A film, in (001) orientation, of HfC (~12 Å thick, outermost Hf replaced by W) was studied in PBE, where its DOS within ~0.2 eV of EF equals 0.524 states/eV per atom. an ilmenite-type LiNbO3(0001) slab (R-3, #148) (thickness t = 4.7 Å) was studied in PBEsol, where its γ_surf equals 0.29 J/m². A sheet of 3R-MoSe2 (R3m) (1 layer) was studied in PBE+D3(BJ) (remark: doubtful), where its effective mass of electrons equals 0.57 m_0. Within r2SCAN+rVV10, a neutral vacant S site (VS) (site 2 of 3) in monoclinic MoSTe (Cm, #8) (27-atom supercell, elemental reference states) is found to have a ΔEf of 3.26 eV. rocksalt EuO was studied in PBEsol, where its average volume per atom equals 15.3 Å^3/atom. As measured, EuO (Fm-3m) has a volume of 17.01 Å³/atom (diffraction). Ag2O3 (Fdd2) was studied in r2SCANh+D4, where its calculated Eg^dir equals 1.617 eV. Within AM05, a neutral monovacancy (VAl) in face-centered cubic Al (27 atoms per supercell) (remark: doubtful: the k-mesh, or the interpolation on it, may be too coarse) is found to have a DOS within ~0.4 eV of EF of 0.370 states/eV per atom. Within HSE03, a rhombohedral ScInO3(11-20) slab (R3c, #161) (thickness t = 10.8 Å) is found to have an IP of 7.37 eV. Sb at a substitutional site (SbSi) in β-tin Si (1/48 substitution) was studied in GFN1-xTB (tight binding), where its DOS within ~0.4 eV of EF equals 0.509 states/eV per atom. a cristobalite-type GeO2(100) slab (P4_12_12, #92) (thickness t = 7.5 Å) was studied in PBEsol+D3(BJ), where its calculated band gap equals 2.69 eV. In the lab, bulk GeO2 (rutile, P42/mnm) shows a band gap of 4.68 eV. Within PBE+D3(BJ), a sheet of SnMoSSe3 (Cm) (2 layers) (remark: doubtful) is found to have a DOS within ~0.2 eV of EF of 0.390 states/eV per atom. In on the W site (InW) in trigonal WMoSe3Te (P3m1, #156) (1/4 substitution) was studied in LDA (remark: doubtful), where its total magnetization of the cell equals 0.001 μB and its largest on-site spin moment equals 0.000 μB. A neutral Sb-on-Se antisite (3-fold site) in Sb2Se3 (Pnma) (40-atom cell) was studied in PBE+D3(BJ), where its average outward relaxation of the first-neighbor shell around the defect equals 0.006 angstrom and its maximum atomic displacement in the host lattice equals 0.157 angstrom. Within CHGNet 0.3.0 (machine-learned potential), Ca2Zn2S3Se (P3m1) is found to have an average volume per atom of 26.3 Å^3/atom. Within LDA, a sheet of Mo2TeS3 (Cm) (2 layers) (remark: doubtful) is found to have an EA of 3.72 eV. a L10 AuAg(110) slab (P4/mmm, #123) (thickness t = 4.1 Å) was studied in PBEsol (remark: doubtful: it includes the strain energy of another functional's geometry), where its γ_surf equals 1.45 J/m². Within PBEsol, a neutral C-on-Si antisite defect (CSi) (site 1 of 3) in trigonal SnSi3CGe3 (P3m1, #156) (32 atoms per supercell) is found to have an average outward relaxation of the first-neighbor shell around the defect of -0.263 angstrom and a maximum atomic displacement in the host lattice of 0.299 angstrom. Within EAM (force field), a hexagonal AlCu(11-20) slab (P-6m2, #187) (thickness t = 4.1 Å) is found to have a γ_surf of 1.47 J/m². A neutral Si interstitial in β-Si3N4 (P63/m) (28-atom cell, N-rich) was studied in RPBE (remark: doubtful: it includes the strain energy of another functional's geometry), where its ΔEf equals 8.81 eV. tetragonal InLiO (P4/mmm, #123) was studied in PBE, where its calculated band gap equals 0.00 eV. Within B3LYP, Zn on the Cu site (ZnCu) in orthorhombic CsCuO2 (Cmcm, #63) (x_Zn = 12.5%) (remark: doubtful) is found to have a calculated largest energy gap near the Fermi level of 2.296 eV. In on the Ag site (InAg) in hexagonal La2AgCuSi2 (P-6m2, #187) (1/4 substitution) was studied in PBEsol, where its unit cell dimension a equals 4.257 angstrom, its c-axis lattice parameter equals 8.447 angstrom, its average distance from the impurity site to the 3 nearest atoms equals 2.532 angstrom and its volume change per atom equals 1.224 %. Within rev-vdW-DF2, rhombohedral GeSb2Se4 (R3m, #160) is found to have an average volume per atom of 25.9 Å^3/atom. A sheet of Hf3S4Se2 (Cm) (1 layer) was studied in PBE+D3(BJ), where its IP equals 5.87 eV. As on the S site (AsS) (site 1 of 4) in monoclinic NbMoS4 (Cm, #8) (1/24 substitution) was studied in r2SCAN+D3(BJ), where its energy of substitution equals 2.11 eV. tetragonal YZnAsO (P4/nmm, #129) was studied in SevenNet-l3i5 (machine-learned potential), where its average volume per atom equals 17.7 Å^3/atom. Within PBE+D3, Se on the Cl site (SeCl) in tetragonal LuBi2O4Cl (P4/mmm, #123) (1/4 substitution) (remark: doubtful: the moment doesn't fit the electron count, so bands are partly filled on this k-mesh) is found to have a total magnetization of the cell of 0.847 μB and a largest on-site spin moment of 0.466 μB. Within r2SCAN, the (100) surface of LaAgOS (P4/nmm) (16.4 Å film) is found to have an IP of 4.09 eV. Within PET-MAD-S 1.6 (machine-learned potential), a trigonal MgCdZn2S4(11-20) slab (P3m1, #156) (thickness t = 7.8 Å) is found to have a γ_surf of 0.47 J/m². trigonal ScInAlN3 (P3m1, #156) was studied in PBEsol, where its ΔEf equals -1.01 eV/atom. Within PBE+D3(BJ), a neutral F interstitial (F_{i}) in hexagonal GaSe (P-6m2, #187) (32 atoms per supercell) (remark: doubtful) is found to have a total magnetization of the cell of 0.205 μB and a largest on-site spin moment of 0.016 μB. Within WC, a neutral vacant F site (VF) (site 1 of 3) in orthorhombic InBF4 (Pnma, #62) (24 atoms per supercell) is found to have a total magnetization of the cell of 1 μB and a largest on-site spin moment of 0.396 μB.